Calculated properties

| compound | symmetry | system | method | remark | top optical phonon [cm-1] | experiment |
|---|---|---|---|---|---|---|
| GaAl₂PAs₂ | #8 | - | PET-OMat-S (machine-learned potential) | without LO-TO splitting | 407 | - |
| AlCu | P63/mmc | - | PBEsol | without LO-TO splitting | 310 | - |
| Ce₂BiAlO₆ | #123 | - | MACE-MPA-0 (machine-learned potential) | without LO-TO splitting | 750 | - |
| ZrS2 | P-3m1 | - | optB88-vdW | without LO-TO splitting | 319 | highest zone-centre phonon = 335 cm⁻¹ (Raman at room temperature) |
| Ti₃W₂Si₃ | #193 | - | MACE-MPA-0 (machine-learned potential) | without LO-TO splitting | 420 | - |
| LiLaPbP₂ | #47 | - | PET-MAD-S 1.6 (machine-learned potential) | without LO-TO splitting | 332 | - |
| YSc2N3 | P-3m1 | +0.8% uniaxial strain along [1-100] | PET-OMAD-S+D3(BJ) (machine-learned potential) | without LO-TO splitting | 646 | - |
| NaPdSi2 | Cmcm | - | PET-OMat-S (machine-learned potential) | without LO-TO splitting | 425 | - |
| CuPt-ordered InGaP₂ | #160 | - | PBE | without LO-TO splitting | 338 | InGaP2 (alloy, F-43m): highest zone-centre phonon = 372 cm⁻¹ (infrared transmission) |
| InTaC₂ | #186 | - | PBEsol | without LO-TO splitting | 827 | - |
| In3PAsBi | Imm2 | - | MACE-MPA-0 (machine-learned potential) | without LO-TO splitting | 272 | - |
| anatase-type SnO₂ | - | uniaxial [001] strain of +1% | LDA | without LO-TO splitting | 750 | unstrained SnO2 (rutile (cassiterite), P42/mnm): highest zone-centre phonon = 773 cm⁻¹ (Raman) |
| CoAg2Cu | P-6m2 | - | EAM (force field) | without LO-TO splitting | 229 | - |
| In₂GaAlSe₆ | #187 | - | MACE-MPA-0 (machine-learned potential) | without LO-TO splitting | 311 | - |
| zincblende BeSe | - | [110]–[001] shear strain: +3% | PBEsol | without LO-TO splitting | 519 | BeSe (F-43m): highest zone-centre phonon = 501 cm⁻¹ (film, Raman scattering) |
| spinel ZnIn₂O₄ | #227 | - | SevenNet-l3i5 (machine-learned potential) | without LO-TO splitting | 557 | - |